{"formula": "ordered Cd0.75Zn0.25Te", "sg": "Pmc21", "xc": "DFT-HSE06", "atomic volume [Å^3/atom]": 34}
{"formula": "NaAlSe2", "sg": "I-42d", "xc": "MACE-MPA-0+D3(BJ) (machine-learned potential)", "atomic volume [Å^3/atom]": 25, "lab value": "NaAlSe2 (C2/c): volume = 24.88 Å³/atom (diffraction)"}
{"formula": "InTe", "sg": "R-3m", "xc": "SevenNet-l3i5+D3(BJ) (machine-learned potential)", "atomic volume [Å^3/atom]": 35, "lab value": "InTe (Fm-3m): volume = 29.22 Å³/atom (diffraction)"}
{"formula": "Sn6Se5", "sg": "C2/m", "xc": "DFT-r2SCAN", "atomic volume [Å^3/atom]": 28}
{"formula": "zirconium disulfide", "sg": "Fd-3m", "xc": "DFT-HSE06", "atomic volume [Å^3/atom]": 24}
{"formula": "MgPd4PtGe", "sg": "P4/mmm", "xc": "PET-OMat-S (machine-learned potential)", "atomic volume [Å^3/atom]": 16}
{"formula": "SnAgFrCl6", "sg": "P312", "xc": "SOGGA", "atomic volume [Å^3/atom]": 34}
{"formula": "ordered Sc0.6Ga0.4N", "sg": "Immm", "xc": "DFT-r2SCAN", "atomic volume [Å^3/atom]": 11}